Calculated properties

Task: estimate the r2SCAN-L result for Mo at the Ti position (MoTi) in ZrTi<sub>2</sub>Te<sub>6</sub> (P-31m, No. 162) (1 in 6).
Answer: density of states within about 0.4 eV of the Fermi level 0.527 states/eV per atom

Task: estimate the LDA result for a neutral Si-site vacancy (VSi) in ZrCuSiP (P4/nmm, No. 129) (32-atom cell) (remark: doubtful).
Answer: density of states within about 0.4 eV of the Fermi level 0.226 states/eV per atom

Q: What does r²SCAN give for neutral N in an interstitial position (N<sub>i</sub>) in BaAgGa<sub>6</sub> (P4/mmm, No. 123) (32-atom cell) (remark: doubtful: the average over energy may be far from the value at the Fermi level itself, and can even change the other way)?
A: The density of states within about 0.4 eV of the Fermi level is 0.257 states/eV per atom.

Q: What does HSE06 give for Bi at the Hf position (BiHf) in HfZr<sub>4</sub>N<sub>4</sub> (I4/m, No. 87) (1 in 4)?
A: The density of states within about 0.4 eV of the Fermi level is 0.308 states/eV per atom.

Q: What does HSE06 give for Al at the Ge position (AlGe) (4-fold site) in LiLaGe<sub>2</sub> (Pnma, No. 62) (1 in 16)?
A: The density of states within about 0.4 eV of the Fermi level is 0.214 states/eV per atom.

Task: estimate the PBEsol result for a neutral Y-on-Mg antisite defect (YMg) in Mg<sub>3</sub>Y (Pm-3m, No. 221) (32-atom cell).
Answer: density of states within about 0.4 eV of the Fermi level 0.833 states/eV per atom

Q: What does HSE06 give for a neutral O interstitial in Ti6Sn2O (P-3m1) (27-atom cell)?
A: The density of states within about 0.4 eV of the Fermi level is 0.520 states/eV per atom.

Task: estimate the HSE06 result for a neutral Au-on-Ti antisite in TiPd4Au3 (I4/mmm) (32-atom cell).
Answer: density of states within about 0.4 eV of the Fermi level 0.340 states/eV per atom

Task: estimate the r2SCAN+rVV10 result for a neutral W-site vacancy (VW) (site 1 of 8) in Ta<sub>3</sub>NbW<sub>8</sub> (P3m1, No. 156) (36-atom cell).
Answer: density of states within about 0.4 eV of the Fermi level 0.564 states/eV per atom

Q: What does r²SCAN give for In substituting for Al in V3Al (Pm-3n) (25% In)?
A: The density of states within about 0.4 eV of the Fermi level is 1.299 states/eV per atom.

Task: estimate the PBEsol result for Ti<sub>5</sub>In<sub>2</sub>As (Fmmm, No. 69).
Answer: density of states within about 0.4 eV of the Fermi level 0.823 states/eV per atom

Q: What does PBEsol give for EuAu5 (P6/mmm)?
A: The density of states within about 0.4 eV of the Fermi level is 1.550 states/eV per atom, the spin polarisation near the Fermi level is 78.51 % and the largest spin moment on one atom is 6.806 μB.
As measured, it has an ordered moment of 7 μB (single crystal, for Eu, 2 K, saturation magnetisation).

Q: What does PBEsol give for Mn at the Cu position (MnCu) (site 2 of 2) in Y<sub>2</sub>Cu<sub>2</sub>Te (P-6m2, No. 187) (25% Mn)?
A: The density of states within about 0.4 eV of the Fermi level is 0.683 states/eV per atom, the spin polarisation near the Fermi level is -8.67 % and the largest spin moment on one atom is 2.910 μB.

Task: estimate the PBEsol result for Co<sub>5</sub>Pd (P4/mmm, No. 123).
Answer: density of states within about 0.4 eV of the Fermi level 1.064 states/eV per atom, spin polarisation near the Fermi level -69.05 % and largest spin moment on one atom 1.812 μB

Q: What does MS0 give for As4Te3 (C2/m)?
A: The density of states within about 0.4 eV of the Fermi level is 0.185 states/eV per atom.

Q: What does HSE06 give for Ca<sub>2</sub>Rh<sub>4</sub>InSb<sub>3</sub> (P-4m2, No. 115)?
A: The density of states within about 0.4 eV of the Fermi level is 0.444 states/eV per atom.

Q: What does r²SCAN give for a neutral P vacancy (8-fold site) in PaP2 (P4/nmm) (24-atom cell)?
A: The density of states within about 0.4 eV of the Fermi level is 0.776 states/eV per atom.

Q: What does PBEsol give for Ge at the Ga position (GeGa) (12-fold site) in YCu<sub>4</sub>Ga<sub>6</sub> (P-6m2, No. 187) (1 in 18)?
A: The density of states within about 0.4 eV of the Fermi level is 0.322 states/eV per atom.

Q: What does OFR2 give for Ba<sub>3</sub>RuO<sub>5</sub> (Immm, No. 71)?
A: The density of states within about 0.4 eV of the Fermi level is 0.364 states/eV per atom, the spin polarisation near the Fermi level is -25.11 % and the largest spin moment on one atom is 0.609 μB.

Task: estimate the r2SCAN+SOC result for a neutral Al-on-Rh antisite defect (AlRh) in Hf<sub>2</sub>RhAl<sub>3</sub> (R-3m, No. 166) (24-atom cell).
Answer: density of states within about 0.4 eV of the Fermi level 0.653 states/eV per atom

Q: What does HSE06 give for Nb at the Mo position (NbMo) in Ta<sub>3</sub>W<sub>2</sub>Mo (P3m1, No. 156) (1 in 6)?
A: The density of states within about 0.4 eV of the Fermi level is 0.664 states/eV per atom.

Task: estimate the r2SCAN+SOC result for Ge substituting for Sn in Sr3In2Sn2 (Immm) (1 in 10).
Answer: density of states within about 0.4 eV of the Fermi level 0.307 states/eV per atom

Task: estimate the MS0 result for Si substituting for Ge (site 2 of 3) in Sr2Pd3InGe4 (C222) (1 in 12).
Answer: density of states within about 0.4 eV of the Fermi level 0.407 states/eV per atom

Task: estimate the r²SCAN result for CoNi<sub>3</sub>CuAl<sub>5</sub> (P4mm, No. 99).
Answer: density of states within about 0.4 eV of the Fermi level 0.358 states/eV per atom, spin polarisation near the Fermi level 1.38 % and largest spin moment on one atom 0.723 μB